DFT results

According to r²SCAN, Pb2Cd2S3Te (Cm) (+1.6% uniaxial strain along [010]) (remark: doubtful: this method may have relaxed the cell to another structure than the given one; without LO-TO splitting) has a highest zone-center phonon frequency of 231 cm-1. At the TM level, IrPt (R-3m) shows a density of states within about 0.2 eV of the Fermi level of 1.306 states/eV per atom and a mean Fermi velocity of 4.895 10⁵ m/s. According to r²SCAN, In₂O₃ (C2/m) has a lowest optical phonon at the zone centre (negative if imaginary) of 67.30 cm⁻¹, a mean electronic relative permittivity of 4.852 and a long-wavelength refractive index (mean over directions) of 2.203. When In2O3 (Ia-3) is measured, the electronic permittivity is 3.95. When In2O3 (cubic, Tl2O3 type, Ia-3) is measured, the refractive index is 2.08 (at 589.3 nm). At the LDA (VWN) level, ScZn2Ge (P4/mmm) shows a calculated band gap of 0.0 eV. At the PBE0 level, Mg4Te3Se (Pmm2) shows a calculated band gap of 3.5 eV. According to rVV10+SOC, HI₂Y (P6₃/mmc) has a hole mass (harmonic mean over directions) of 1.226 m_e. According to SevenNet-0 (machine-learned potential), VW₃ (I4/mmm) has a volume of 16 Å³/atom. According to LDA, AgBTe₂ (C2/m) has a density of states within about 0.2 eV of the Fermi level of 0.289 states/eV per atom. According to PET-MAD-S 1.6 (machine-learned potential), Cu2CdGeS4 (I-42m) has a shear modulus (Hill average) of 25.82 GPa, a Young's modulus (Hill average) of 69.10 GPa, an elastic constant C11 of 94.67 GPa, an elastic constant C12 of 64.90 GPa, an elastic constant C13 of 60.09 GPa and an elastic constant C33 of 83.73 GPa. At the EAM (force field) level, CoTa₂ (I4/mcm) shows a volume of 16 Å³/atom. Experimentally, CoTa2 (I4/mcm) has a volume of 15.49 Å³/atom (diffraction). At the HSE06 level, GaY₂ (I4/mmm) shows a volume of 27 Å³/atom. At the r2SCAN+SOC level, ordered Sn₀.₅Ge₀.₅S₀.₂₅Se₀.₅Te₀.₂₅ (Pmm2) shows a calculated band gap of 0.0 eV.